PET-OMat-S (machine-learned potential) gives monoclinic CoNiGeSi (space group P21, #4) a mean atomic volume of 12.0 Å^3/atom.
MACE-MPA-0 (machine-learned potential) predicts that Li6S2ClI (space group P4/mmm) has a mean atomic volume of 20.5 Å^3/atom.
PBEsol predicts that CoGa2O4 (space group Fd-3m) (remark: not the ground state) has a mean atomic volume of 10.3 Å^3/atom.
As measured, unstrained CsCl (Pm-3m) has a volume of 34.84 Å³/atom (diffraction). r²SCAN gives B2 cesium chloride (+1.5% biaxial strain in the (111) plane) a mean atomic volume of 36.1 Å^3/atom.
Stillinger-Weber (force field) gives rhombohedral zinc mercury telluride Zn3HgTe4 (space group R3m, #160) a mean atomic volume of 29.6 Å^3/atom.
As measured, Ag2S (P21/c) has a volume of 18.95 Å³/atom (diffraction). r²SCAN gives Ag2S (space group Cmce) a mean atomic volume of 18.8 Å^3/atom.
RPBE gives CuAu-ordered InGaSb2 (space group P-4m2) a mean atomic volume of 34.4 Å^3/atom.
Stillinger-Weber (force field) predicts that CdHgS2 (space group P-4m2) has a mean atomic volume of 25.0 Å^3/atom.
PET-MAD-S 1.6 (machine-learned potential) gives tetragonal SnSi4C5 (space group I-4, #82) a mean atomic volume of 11.4 Å^3/atom.
PBE predicts that cubic rubidium sodium magnesium fluoride Rb3NaMg4F12 (space group Im-3m, #229) (+0.75% biaxial strain in the (111) plane) has a mean atomic volume of 13.8 Å^3/atom.
As measured, MgF2 (P42/mnm) has a volume of 10.87 Å³/atom (diffraction). MACE-MPA-0 (machine-learned potential) gives fluorite-type magnesium fluoride a mean atomic volume of 10.2 Å^3/atom.
As measured, unstrained CaAl2 (Fd-3m) has a volume of 21.49 Å³/atom (diffraction). PBEsol gives C15 CaAl2 (space group Fd-3m, #227) (+2% biaxial strain in the (001) plane) a mean atomic volume of 21.5 Å^3/atom.